Calculated properties

At the HSE level, β-Be$_3$N$_2$ shows a computed band gap of 4.66 eV. Experimentally, Be3N2 (Ia-3) has a band gap of 3.8 eV (film, ellipsometry).